First-principles data

Within SCAN+rVV10, Ag3PS4 (Pmn21) (-0.5% biaxial strain in the (100) plane) is found to have a theoretical band gap of 1.49 eV. When unstrained Ag3PS4 (Pmn21) is measured, the optical gap is 2.43 eV (at room temperature, by diffuse reflectance). Within TASK, InAl₂N₃ (P3̄m1, trigonal) (at 9 GPa) is found to have a theoretical band gap of 4.19 eV. Within HSE06, Ta₃Ru₄Cu (Pmmm, orthorhombic) (+1.5% uniaxial strain along [001]) is found to have a theoretical band gap of 0.00 eV. Within DD-RSH-CAM+SOC, Fr4Au4Se3S (Imm2) (at 3 GPa) is found to have a theoretical band gap of 3.00 eV. Pb₇CdTe₈ (Pmmm, orthorhombic) was studied in HSE06, where its theoretical band gap equals 0.86 eV. Within r2SCAN+D3(BJ), K₂LaYO₄ (P2/m, monoclinic) (+1.12% shear strain between [010] and [001]) is found to have a theoretical band gap of 4.03 eV. Within rVV10+U, Zn₃TeS₂ (I2₁2₁2₁, orthorhombic) is found to have a theoretical band gap of 1.02 eV. TiVSi (P4/nmm) (+1% uniaxial strain along [100]) was studied in r2SCAN, where its theoretical band gap equals 0.00 eV.